Ba2V4Te3O18 (C2/c): theory against experiment

Volume. In the lab it is 15.09 Å³/atom (293 K, diffraction). Calculations give 16.13 Å³/atom with PBE+U, 14.93 Å³/atom with PBEsol, 15.3 Å³/atom with r²SCAN, 15.66 Å³/atom with PBE0, 14.88 Å³/atom with vdW-DF3-opt2, 14.85 Å³/atom with HSEsol, 15.42 Å³/atom with revTPSS, 14.04 Å³/atom with LDA, 15.31 Å³/atom with rVV10, 15.14 Å³/atom with PBE+D3, 15.69 Å³/atom with HSE06, 15.05 Å³/atom with rev-vdW-DF2, 15.11 Å³/atom with optB88-vdW and 15.15 Å³/atom with r2SCAN0.